Simulation summary

According to rev-vdW-DF2, SnSi₂CGe₂ [P3m1, No. 156] (at 8 GPa) has a volume of 16.6 Å³/atom.

At the GFN1-xTB (tight binding) level, SnGe13 [Cm] (-1% biaxial strain in the (010) plane) shows a volume of 24.6 Å³/atom.

At the GGA-PBEsol level, CoMgCr₄O₈ [F-43m, No. 216] (remark: not the ground state) shows a volume of 10.3 Å³/atom.

According to RPBE, Sr₂HfRuO₆ [I4/m, No. 87] (under uniaxial strain of +0.8% in the [100] direction) has a volume of 13.5 Å³/atom.

According to GGA-PBEsol, Co3O4 [Fd-3m] has a volume of 9.1 Å³/atom. Experiment gives it a volume of 9.43 Å³/atom (296 K, diffraction).

According to GGA-PBE, baddeleyite-type hafnia has a volume of 11.8 Å³/atom. Experiment gives HfO2 (P21/c) a volume of 11.53 Å³/atom (diffraction).

At the EAM (force field) level, FeCoPdNi [Pmmm, No. 47] (under uniaxial strain of -2% in the [100] direction) shows a volume of 12.3 Å³/atom.

According to PET-MAD-S 1.6 (machine-learned potential), ordered W₀.₅Mo₀.₅O₃ [P4mm, No. 99] (+0.75% equibiaxial strain in (001)) has a volume of 14.2 Å³/atom.

According to WC, Cu₂InGaO₄ [P-3m1, No. 164] has a volume of 12.2 Å³/atom.

At the GGA-PBEsol level, ordered Cd₀.₂₅Zn₀.₇₅S [P3m1, No. 156] shows a volume of 20.5 Å³/atom.

At the GGA-PBEsol level, ordered Zr₀.₅Ti₀.₅O₂ [Pc, No. 7] (under uniaxial strain of -0.75% in the [100] direction) shows a volume of 10.8 Å³/atom.

At the r2SCAN meta-GGA level, LaPt5 [P6/mmm] shows a volume of 18.7 Å³/atom. Measurements on LaPt5 (P6/mmm) find a volume of 18.42 Å³/atom (diffraction).